{"compound": "Cu6SiGe", "space_group": "Pmm2, no. 25", "system": "uniaxial ε_[100] = -3%, ε⊥ = 0", "method": "LDA (VWN)", "calculated band gap [eV]": 0.00}
{"compound": "MoRuIrO6", "space_group": "P3m1, no. 156", "system": "-3.6% biaxial strain in (0001), no Poisson relaxation", "method": "DFT-r2SCAN", "magnetization M [μB/atom]": 0.21}
{"compound": "L10 FePd", "method": "DFT-PBEsol", "magnetization M [μB/atom]": 1.61, "experiment": "Fe0.5Pd0.5 (alloy, Fm-3m): saturation moment per atom = 1.604 μB"}
{"compound": "anatase TiO2", "space_group": "I4_1/amd, no. 141", "system": "+1% equibiaxial strain in (001)", "method": "DFT-PBEsol", "cell volume per atom [A^3/atom]": 11.4, "experiment": "unstrained TiO2 (I41/amd): volume = 11.36 Å³/atom (diffraction)"}